Computed values

tetragonal potassium sodium tantalum oxide KNaTa2O6 (#139) by DFT-r2SCAN => bulk modulus 211 GPa
rhombohedral Ti2B2N (#166), no spin by DFT-PBE => bulk modulus 261 GPa
half-Heusler TiCoSb (F-43m) by DFT-PBE => bulk modulus 142 GPa
rhombohedral Eu2C6HS (#160) by DFT-r2SCAN => bulk modulus 103 GPa
orthorhombic barium cadmium oxide BaCdO2 (#62) by r2SCAN+rVV10 => bulk modulus 99 GPa
tetragonal ZrCo2Al5 intermetallic (#139) by DFT-r2SCAN => bulk modulus 132 GPa
TaW6Ge (I4/mcm) by DFT-r2SCAN => bulk modulus 275 GPa
orthorhombic vanadium cobalt nickel silicide V4Co2Ni3Si3 (#38) by DFT-r2SCAN => bulk modulus 205 GPa
ScCo2C2 (I4/mmm) by DFT-r2SCAN => bulk modulus 282 GPa
orthorhombic yttrium nickel silicide Y3Ni4Si4 (#71) by DFT-r2SCAN => bulk modulus 128 GPa
chalcopyrite LiGaTe2 (I-42d) by r2SCAN+rVV10 => bulk modulus 31 GPa
VMoBe4 (F-43m) by DFT-r2SCAN => bulk modulus 185 GPa
hexagonal MnAs by DFT-r2SCAN => bulk modulus 70 GPa [lab value: bulk modulus 28.8 GPa (single crystal, Reuss value from compliances measured by Dörfler and Bärner)]
hexagonal ThGeSi (#187) by DFT-r2SCAN => bulk modulus 100 GPa
trigonal titanium tungsten silicide Ti4WSi3 (#162) by DFT-r2SCAN => bulk modulus 172 GPa
AgPbAuO2 (C2/c) by r2SCAN+rVV10 => bulk modulus 61 GPa
rhombohedral ZrFeBe2 intermetallic (#166) by DFT-r2SCAN => bulk modulus 116 GPa
Ti3Co2PdSb3 (Imm2) by DFT-r2SCAN => bulk modulus 145 GPa
hexagonal tantalum tungsten nitride TaW2N2 (#194) by DFT-r2SCAN => bulk modulus 368 GPa
rhombohedral cobalt gallium germanide Co9Ga8Ge2 (#166) by DFT-r2SCAN => bulk modulus 180 GPa
orthorhombic potassium carbide KC8 (#70) by r2SCAN+rVV10 => bulk modulus 113 GPa
BaMg2 (P63/mmc) by DFT-PBE => bulk modulus 22 GPa
CuCoF6 (R-3) by DFT-r2SCAN => bulk modulus 61 GPa
NaLi(N3)2 (C2/m) by DFT-r2SCAN => bulk modulus 32 GPa